orthorhombic HfTi2VO8 (space group Cmmm, no. 65) was studied in DFT-PBEsol, where its ΔEf equals -3.05 eV atom⁻¹.
As measured, NbFeSb (F-43m) has a band gap of 0.41 eV (room-temperature FTIR reflectance). Within GW (G₀W₀@PBE), NbFeSb half-Heusler is found to have a calculated energy band gap of 0.29 eV.
TaNb2CN2 (space group P-6m2) was studied in PET-OMAD-S (machine-learned potential), where its wavenumber of the lowest-lying optical phonon at the Brillouin zone centre (negative if imaginary) equals 122.4 cm-1.
Within DFT-PBEsol, rhombohedral TlBiS2 (space group R-3m, no. 166) (uniaxially strained by -1.2% along [11-20]) is found to have a strain averaged over the two transverse directions of 0.394 %.